DFT results

vdW-DF3-opt2 predicts that ZrSeS (P3m1) has an average volume per atom of 23.6 A^3/atom. HSE06+D3 predicts that diamond-cubic Ge has an average volume per atom of 22.2 A^3/atom. Measurements on it find a volume of 22.63 Å³/atom (diffraction). AM05 predicts that defect stannite HgIn<sub>2</sub>Te<sub>4</sub> has an average volume per atom of 35.2 A^3/atom. As measured, HgIn2Te4 (I-4) has a volume of 33.81 Å³/atom (diffraction). vdW-DF3-opt2 predicts that YNiAl (P-62m) has an average volume per atom of 17.9 A^3/atom. revTPSS gives MnI2 (P-3m1) (remark: it relaxed far from the starting structure) an average volume per atom of 42.4 A^3/atom. optB88-vdW predicts that zincblende ZnTe has an average volume per atom of 29.3 A^3/atom. Experiment gives it a volume of 28.22 Å³/atom (diffraction). rev-vdW-DF2 predicts that PrPt2 (Fd-3m) has an average volume per atom of 19.7 A^3/atom. When it is measured, the volume is 19.09 Å³/atom (diffraction). revPBE predicts that rock-salt LiCl (Fm-3m) has an average volume per atom of 18.0 A^3/atom. When it is measured, the volume is 17.00 Å³/atom (diffraction). rVV10 predicts that LaSbS<sub>2</sub>Br<sub>2</sub> (P2<sub>1</sub>/c) has an average volume per atom of 28.8 A^3/atom. Measurements on LaSbS2Br2 (P21/c) find a volume of 28.48 Å³/atom (diffraction). BLYP gives stibiocolumbite (NbSbO<sub>4</sub>) an average volume per atom of 14.9 A^3/atom. Measurements on it find a volume of 13.47 Å³/atom (diffraction). BLYP gives Mo<sub>3</sub>Sb<sub>7</sub> (Im-3m) an average volume per atom of 24.1 A^3/atom. HSE06+D3 predicts that PbF<sub>2</sub> (Fm-3m) has an average volume per atom of 17.2 A^3/atom. In experiments on it, the volume is 17.38 Å³/atom (diffraction). PET-MAD (a learned potential that was trained on r2SCAN), at its own relaxed structure and not DFT's gives CaNb<sub>2</sub>O<sub>6</sub> (Pbcn) an average volume per atom of 12.5 A^3/atom. As measured, it has a volume of 12.41 Å³/atom (diffraction). vdW-DF2 gives Rb<sub>5</sub>Li<sub>6</sub>B<sub>11</sub>O<sub>22</sub> (C2) an average volume per atom of 12.9 A^3/atom. When it is measured, the volume is 12.34 Å³/atom (153 K, diffraction). rVV10 predicts that B2 ZrCo has an average volume per atom of 16.6 A^3/atom. When it is measured, the volume is 16.29 Å³/atom (diffraction). vdW-DF2 predicts that CeIr<sub>2</sub> (Fd-3m) has an average volume per atom of 20.2 A^3/atom. AM05 predicts that OsSb2 (Pnnm) has an average volume per atom of 21.2 A^3/atom. Experiment gives OsSb2 (Pnnm) a volume of 20.95 Å³/atom (diffraction). r2SCAN+rVV10 gives YbAl<sub>2</sub> (Fd-3m) an average volume per atom of 19.8 A^3/atom. PET-MAD (a learned potential that was trained on r2SCAN), at its own relaxed structure and not DFT's gives Ni3Sn-type LaAl<sub>3</sub> (P6<sub>3</sub>/mmc) an average volume per atom of 22.5 A^3/atom. r2SCAN+rVV10 predicts that InBr<sub>3</sub> (C2/m) has an average volume per atom of 30.9 A^3/atom. When InBr3 (C2/m) is measured, the volume is 30.33 Å³/atom (diffraction). MS2 predicts that SrFe2As2 (I4/mmm) has an average volume per atom of 19.2 A^3/atom. Experiment gives it a volume of 19.04 Å³/atom (diffraction). r2SCAN gives LiGdF4 (I41/a) an average volume per atom of 12.4 A^3/atom. PBEsol gives antifluorite Na<sub>2</sub>O an average volume per atom of 14.0 A^3/atom. Experiment gives it a volume of 14.25 Å³/atom (diffraction). r2SCAN+D4 predicts that kyawthuite (BiSbO<sub>4</sub>) has an average volume per atom of 12.9 A^3/atom. Experimentally, it has a volume of 12.86 Å³/atom (293 K, diffraction).